DFT results

Task: estimate the GGA-PBEsol result for Co9Ag2Cu (space group Pm) (+4.5% shear strain between [100] and [010]).
Answer: total magnetic moment per atom 1.20 Bohr magnetons per atom

Task: estimate the r2SCAN meta-GGA result for Cr3Se4 (space group C2/m).
Answer: total magnetic moment per atom 1.43 Bohr magnetons per atom

Q: What does GGA-PBE give for PdFe3 (space group C2/m) (remark: not the ground state)?
A: The total magnetic moment per atom is 0.00 Bohr magnetons per atom.

Task: estimate the RPBE result for Mn6AgZnN2 (space group P4/mmm) (+1% uniaxial strain along [110]).
Answer: total magnetic moment per atom 1.08 Bohr magnetons per atom

Q: What does r2SCAN meta-GGA give for Mn3AlC (space group Pm-3m)?
A: The total magnetic moment per atom is 1.85 Bohr magnetons per atom.
In the lab, Mn3AlC (Pm-3m) shows a net moment of 0.72 μB/atom (extrapolated to 0 K, from the saturation magnetisation, on an induction-melted alloy).

Task: estimate the GGA-PBE result for β-FeB (space group Pnma).
Answer: total magnetic moment per atom 0.58 Bohr magnetons per atom
In experiments on it, the saturation moment per atom is 0.56 μB (extrapolated to 0 K).

Q: What does r2SCAN meta-GGA give for MnTe (space group Fm-3m)?
A: The total magnetic moment per atom is 2.49 Bohr magnetons per atom.

Q: What does GGA-PBE give for B2 PdMn (-1.5% biaxial strain in the (110) plane)?
A: The total magnetic moment per atom is 0.00 Bohr magnetons per atom.

Q: What does PBE+U give for Na2Mn2Ag3O6 (space group P-31m)?
A: The total magnetic moment per atom is 0.54 Bohr magnetons per atom.

Task: estimate the GGA-PBE result for a sheet of CrGeTe3.
Answer: total magnetic moment per atom 0.60 Bohr magnetons per atom

Task: estimate the GGA-PBEsol result for BaYMn2O5 (space group P4/mmm) (-2.4% uniaxial strain along [001]) (remark: not the ground state).
Answer: total magnetic moment per atom 0.81 Bohr magnetons per atom
Experimentally, unstrained BaYMn2O5 (P4/nmm) has a saturation moment per atom of 0.1056 μB (powder, magnetization).

Task: estimate the PBEsol0 result for TaTiV2O8 (space group Cm) (-2% biaxial strain in the (001) plane).
Answer: total magnetic moment per atom 0.25 Bohr magnetons per atom

Q: What does GGA-PBEsol give for HgCePd (space group P-62m) (remark: doubtful)?
A: The total magnetic moment per atom is 0.14 Bohr magnetons per atom.

Q: What does DFT-LDA give for CaNi5 (space group P6/mmm) (on the lattice of CaZn5)?
A: The total magnetic moment per atom is 0.41 Bohr magnetons per atom.

Task: estimate the r2SCAN meta-GGA result for CaMnF4 (space group I4/mcm) (+2.4% biaxial strain in the (001) plane).
Answer: total magnetic moment per atom 0.83 Bohr magnetons per atom

Q: What does vdW-DF-cx give for FeCoC2 (space group Pmc2_1) (on the lattice of FeCoB2)?
A: The total magnetic moment per atom is 0.09 Bohr magnetons per atom.

Q: What does PBE+U give for Tl2Ni2Si2O7 (space group Ama2)?
A: The total magnetic moment per atom is 0.31 Bohr magnetons per atom.

Q: What does GGA-PBE give for FePt2Ni9 (space group Cmmm) (+1.5% biaxial strain in the (001) plane)?
A: The total magnetic moment per atom is 0.80 Bohr magnetons per atom.

Q: What does GGA-PBE give for CuRh2O4 (space group Fd-3m) (+1% biaxial strain in the (001) plane)?
A: The total magnetic moment per atom is 0.07 Bohr magnetons per atom.

Task: estimate the PBE+U result for ScV3ZnO8 (space group Cc).
Answer: total magnetic moment per atom 0.00 Bohr magnetons per atom

Q: What does GGA-PBEsol give for Co3Ni3Sb2 (space group P4mm) (+1% uniaxial strain along [100], other dimensions held)?
A: The total magnetic moment per atom is 0.15 Bohr magnetons per atom.

Q: What does HSE06 hybrid DFT give for ScVNb2O8 (space group C222) (on the lattice of ScAlNb2O8)?
A: The total magnetic moment per atom is 0.17 Bohr magnetons per atom.

Q: What does r2SCAN+D3(BJ) give for NbReS2Se2 (space group P-6m2)?
A: The total magnetic moment per atom is 0.07 Bohr magnetons per atom.

Q: What does r2SCAN meta-GGA give for Fe (space group Fm-3m) (remark: doubtful)?
A: The total magnetic moment per atom is 2.83 Bohr magnetons per atom.
When Fe (phase not stated) is measured, the saturation moment per atom is 2.2 μB (300 K, bulk value).